DFT results

crystal & space group & case & experimental value & theory & cell volume per atom [Å³ per atom] \\
\hline
Bi$_3$BrSe$_2$ & I4/mmm & non-spin-polarized & - & r2SCAN+rVV10 & 30.8 \\
NaAg3O2 & Ibam & - & volume = 16.00 Å³/atom (diffraction) & DFT (r2SCAN) & 15.8 \\
L12 Pt$_3$Zn & Pm-3m & - & volume = 14.75 Å³/atom (diffraction) & DFT (r2SCAN) & 14.8 \\
GaLaTe$_2$ & Pmc2$_1$ & - & - & DFT (r2SCAN) & 31.8 \\
LuMoO$_4$ & C2/c & - & - & hybrid DFT (HSE06) & 11.7 \\
AcFeN2 & P3121 & - & - & r2SCAN+rVV10 & 15.7 \\
Ti3NbIr2 & P4mm & - & - & DFT (r2SCAN) & 15.7 \\
OSc$_3$Sn & P4/mbm & - & - & DFT (r2SCAN) & 17.7 \\